cotunnite HfO2 in Pnma by QSGW → calculated smallest direct gap 5.744 eV, median energy of the optical transitions 11.42 eV [expt.: HfO2 (monoclinic, P21/c): smallest direct gap = 5.61 eV (powder, 300 K, diffuse reflectance)]
CaWS4 in P2/c by SCAN → calculated smallest direct gap 0.911 eV
triclinic C₁₆H₁₂N₈Te₂ in P1̄ by LDA → calculated smallest direct gap 1.859 eV
trigonal Pb₆Se₅Te in P3̄m1 by HSE06 → calculated smallest direct gap 0.862 eV
tetragonal Ag₄SeF₂ in I4/mmm by HSE06 → calculated smallest direct gap 3.165 eV
monoclinic Cd₄HgS₃Te₂ in Cm by SCAN+rVV10 → calculated smallest direct gap 0.327 eV
rhombohedral Mg₂HgZn₂Te₅ in R3m by HSE06 → calculated smallest direct gap 1.417 eV
thortveitite-type indium germanate in C2/m, -1.2% isotropic strain within the (100) plane by PBEsol → calculated smallest direct gap 2.018 eV [expt.: unstrained In2Ge2O7 (C2/m): band gap = 4.43 eV]
triclinic C₁₁H₁₅AuCl₂N₂O₂ in P1 by PBEsol0 → calculated smallest direct gap 3.476 eV
ZrSiS4 in I41/a by HSE06 → calculated smallest direct gap 1.920 eV, hole mass (harmonic mean over directions) 0.568 m_e
monoclinic Ga₃Al₃P₂Sb₄ in Cm by revM11 → calculated smallest direct gap 4.888 eV
monoclinic FeSbTe in P2₁/c by revPBE0 → calculated smallest direct gap 1.684 eV
zinc-blende silicon carbide, +1% isotropic strain within the (111) plane by GW (G0W0@PBE) → calculated smallest direct gap 5.513 eV [expt.: unstrained SiC (3C, F-43m): smallest direct gap = 6.0 eV (298 K)]
rhombohedral RbNa₂P in R3m by HSE06 → calculated smallest direct gap 0.571 eV
trigonal Ca₃Ga₃Si₂SbO₁₄ in P321, +1.5% isotropic strain within the (0001) plane by mBEEF → calculated smallest direct gap 4.470 eV
orthorhombic bismuth(III) selenide, -1.5% isotropic strain within the (001) plane by M06-HF → calculated smallest direct gap 6.017 eV [expt.: unstrained Bi2Se3 (tetradymite, R-3m): band gap = 0.27 eV (298 K)]